Computed values

Sn2Si5 (R3m) | DFT-PBEsol | volume 23.6 Å³ per atom
cadmium zinc sulfide (CdZnS2) (P3m1, trigonal), -3% equibiaxial strain in (0001) | Stillinger-Weber (force field) | volume 21.3 Å³ per atom
tiemannite (HgSe), +1.2% equibiaxial strain in (111) | PET-MAD-S 1.6 (machine-learned potential) | volume 30.2 Å³ per atom [measured: unstrained HgSe (F-43m): volume 28.07 Å³/atom (diffraction)]
gallium aluminum nitride (GaAl2N3) (Immm, orthorhombic), -2% equibiaxial strain in (001) | SevenNet-l3i5+D3(BJ) (machine-learned potential) | volume 8.4 Å³ per atom
AlN (P63/mmc) | MACE-MPA-0 (machine-learned potential) | volume 8.4 Å³ per atom [measured: AlN (P63mc): volume 10.43 Å³/atom (diffraction)]
magnesium tin hafnium oxide (Mg2SnHfO6) (R3, rhombohedral) | MACE-MPA-0 (machine-learned potential) | volume 11.8 Å³ per atom
potassium palladium chromium oxide (K2Pd3CrO6) (R-3m, rhombohedral) | PBE+U | volume 16.7 Å³ per atom
cadmium mercury sulfide (Cd2Hg5S7) (R3m, rhombohedral) | DFT-PBEsol | volume 25.3 Å³ per atom
CdI2-type MgBr2, -1% equibiaxial strain in (0001) | PET-MAD-S 1.6+D3(BJ) (machine-learned potential) | volume 26.1 Å³ per atom
wurtzite AlAs (P63mc, hexagonal) | revPBE+D3(BJ) | volume 22.2 Å³ per atom [measured: AlAs (F-43m): volume 22.67 Å³/atom (diffraction)]
intermetallic La2Ag3Pd3Al4 (Amm2, orthorhombic) | MACE-MPA-0 (machine-learned potential) | volume 19.7 Å³ per atom
MnSe2 (Pa-3) | DFT-PBEsol | volume 16.2 Å³ per atom
C15 Cr2Nb, +1% equibiaxial strain in (001) | DFT-PBE | volume 14.0 Å³ per atom [measured: unstrained Cr2Nb (Fd-3m): volume 14.13 Å³/atom (diffraction)]
rock salt ErSb | PET-OMat-S (machine-learned potential) | volume 29.2 Å³ per atom [measured: volume 28.46 Å³/atom (diffraction)]
hafnium niobium vanadium oxide (HfNbV2O8) (C2/m, monoclinic), +2.4% equibiaxial strain in (100) | DFT-PBE | volume 11.5 Å³ per atom
SnPbSSe (R3m, rhombohedral) | SevenNet-l3i5 (machine-learned potential) | volume 27.4 Å³ per atom